formula; symmetry; case; method; atomic volume [Å^3/atom]; measured
LiNbTeO6; R3; -; DFT-r2SCAN; 11.3; -
orthorhombic In4GaP2As3; Imm2; biaxially strained by +1% in the (001) plane; HISS; 25.9; -
Mg4Zn4S5Se3; R3m; -; PET-OMAD-S (machine-learned potential); 22.0; -
Ti2NbAl3; P-3m1; -; DFT (LDA); 15.7; -
ZrS2; R-3m; -1% biaxial strain in the (0001) plane; HSE06+D3(BJ); 21.2; -
trigonal Zn2CdMgO4; P3m1; -; PET-OMat-S+D3(BJ) (machine-learned potential); 13.1; -
Nb3Te4; P63/m; -; DFT-PBEsol; 25.3; volume 25.69 Å³/atom (diffraction)
monoclinic SnGeSi2O8; C2/m; -; DFT (LDA); 9.0; -